Computed values

When Ga2S3 (gallium sesquisulfide) (C222_1, #20) is calculated with r²SCAN, the mean atomic volume is 21.5 Å³ per atom. As measured, Ga2S3 (Cc) has a volume of 21.34 Å³/atom (294 K, diffraction). When Zr7C6 (R-3m, #166) is calculated with r²SCAN, the D_calc is 6.44 g/cm³, the energy relative to competing phases is 49 meV atom⁻¹, the atomisation energy per atom is 7.52 eV atom⁻¹ and the electronic DOS g(EF) is 0.14 per eV per atom. When ScNaTe2 (R-3m, #166) is calculated with HSE06, the calculated lowest direct bandgap is 2.16 eV and the calculated Eg^SOC is 1.13 eV. Measurements on it find a band gap of 1.2 eV (powder, optical absorption). We ran HSE06 on Ta2SrO4 (Pmmn, #59) and found that its calculated energy band gap is 1.80 eV. When the (10-1) surface of BeGe20Si10N40 (Pm, #6) is calculated with r²SCAN (remark: may be polar), the γ_surf is 2.11 J/m2. When Ti2CrMgN4 (I-4m2, #119) is calculated with r²SCAN, the D_calc is 5.07 g/cm³, the energy relative to competing phases is 27 meV atom⁻¹, the atomisation energy per atom is 5.68 eV atom⁻¹ and the electronic DOS g(EF) is 0.20 per eV per atom. We ran r2SCAN+rVV10 on CrSrF4 (I4/mcm, #140) and found that its electron density-of-states effective mass is 0.67 m₀, its m*_DOS,h is 16.10 m₀, its smallest vertical gap to the next band up among states near the conduction band edge is 0.32 eV, its electron effective mass in the lightest direction is 1.12 m₀, its electron effective mass in the heaviest direction is 1.12 m₀ and its absolute CBM offset between spin channels is 0.09 eV. We ran HSE06 on Tm2O2Te (I4/mmm) (remark: 4f levels left out) and found that its calculated lowest direct bandgap is 2.94 eV and its calculated Eg^SOC is 1.36 eV. We ran HSE06 on Bi8La6O21 (C2/m, #12) and found that its mean atomic volume is 18.8 Å³ per atom. We ran HSE06 on PbAl7Ga7CdAs16 (C2, #5) and found that its calculated energy band gap is 0.94 eV. We ran HSEsol on LaTaO4 (lanthanum orthotantalate) (P2_1, #4) and found that its E_f is -3.43 eV atom⁻¹. We ran r²SCAN on Sn5Ta6Ti12C12Sb4 (P-62m, #189) and found that its mean atomic volume is 14.8 Å³ per atom. When Ta2HfThN6 (Pmc2_1, #26) is calculated with r²SCAN, the calculated lowest direct bandgap is 1.64 eV. We ran r²SCAN on a neutral O monovacancy in Al6Sc4CaO16 (C2/m, #12) and found that its vacancy-induced Δμ_tot is 0.00 μ_B. When RaSrSi2N4 (P21/c) is calculated with HSE06, the calculated energy band gap is 3.74 eV. We ran r²SCAN on Li4Be4Sb3As (I-42m) and found that its shear modulus μ is 55 GPa and its Young's modulus is 127 GPa.